Computed values

Formula, Space group, System, Method, Remark, Result, lab value
MoW2Ta2N5, P-6m2, "hafnium incorporated on the tantalum sublattice (Hf(Ta)), 1 of 8 replaced", SevenNet-0 (machine-learned potential), -, substitutional energy -1.10 eV, -
GaCo4Sc5, P4/mmm, "(1 1 0) slab, 4.4 Å thick layer", DFT (PBEsol), -, total magnetic moment per atom 0.00 μB/atom, -
Al4Ir2Mn, R-3m, -, DFT (PBEsol), -, polycrystalline transverse sound velocity 3.026 km s⁻¹; ΘD (elastic) 410.6 K, -
Co3Ru2, C2/m, "(1 0 0) slab, 10.9 Å thick layer", DFT (r2SCAN), -, density of states N(E) averaged over approximately EF ± 0.2 eV 1.067 states/eV per atom; electron spin polarization in an energy window around EF -12.79 %; largest on-site spin moment 2.095 μB, -
Pt2Fe, P-62m, "(10-10) slab, 6.4 Å thick layer", hybrid DFT (HSE06), -, calculated bandgap energy 0.00 eV, -
NbTe2, -, sheet, DFT (r2SCAN), -, a-axis length 3.713 angstrom; mean distance to the closest neighbouring atom 2.811 angstrom; thickness d from the bottommost to the topmost atom 3.636 angstrom; Nb–neighbour distance averaged over the 6 closest atoms 2.811 angstrom, -
Zn3Pd, C2/m, "neutral nitrogen in an interstitial position (N(i)), periodic cell with 32 atoms", GAM, -, density of states N(E) averaged over approximately EF ± 0.4 eV 0.261 states/eV per atom, -
MnTiO4, Cccm, "neutral hydrogen in an interstitial position (H(i)), pure-element reservoirs, 36-atom supercell", DFT (PBEsol), -, defect formation enthalpy ΔHf 1.61 eV, -
Zn5MgSe2Te4, P3m1, "neutral selenium monovacancy (V(Se)) (site 2 of 2), pure-element reservoirs, 36-atom supercell", DFT (PBEsol), -, defect formation enthalpy ΔHf 3.25 eV, -
Cu4Si, I4/m, "(1 1 0) slab, 7.9 Å thick layer", PET-OMat-S (machine-learned potential), -, surface energy per unit area 1.59 J/m², -
Fe2AlB2, P4/mbm, -, DFT (r2SCAN), -, total magnetic moment per atom 0.60 μB/atom, "FeAl0.5B (alloy, Cmmm): saturation moment per atom 0.488 μB (5 K, SQUID saturation magnetization)"
AlCr4AgS8, F-43m, "neutral silver self-interstitial (Ag(i)), pure-element reservoirs, 28-atom supercell", hybrid DFT (HSE06), not the ground state; doubtful: it includes the strain energy of another functional's geometry, defect formation enthalpy ΔHf 2.55 eV, -
BiNa3, P-3c1, "(10-11) slab, 10.3 Å thick layer", HSE12s+SOC, doubtful: the gap is so narrow that the bands may be crossed or inverted, calculated lowest direct band-gap energy E_dir 0.125 eV, "BiNa3 (6-layer polytype, P63/mmc): band gap 0.07 eV (film, 4 layers, 4.5 K, scanning tunnelling spectroscopy)"
Zr5C3Sn2, C2/m, "boron incorporated on the carbon sublattice (B(C)) (site 2 of 2), 1 of 9 replaced", hybrid DFT (HSE06), doubtful: it includes the strain energy of another functional's geometry, substitutional energy 0.83 eV, -
Sc3Mg5, Cmmm, -, optPBE-vdW, -, density of states N(E) averaged over approximately EF ± 0.4 eV 0.899 states/eV per atom, -
FeZrHf5As2, Amm2, -, DFT (r2SCAN), -, density of states N(E) averaged over approximately EF ± 0.4 eV 0.755 states/eV per atom; Voigt–Reuss–Hill shear modulus 79.84 GPa; Young's modulus E in the Hill approximation 201.6 GPa; formation energy referenced to the P-62m phases of Zr6FeAs2 and Hf6FeAs2 15.04 meV per atom; ν_VRH 0.263; longitudinal sound velocity vl (polycrystalline) 4.603 km s⁻¹, -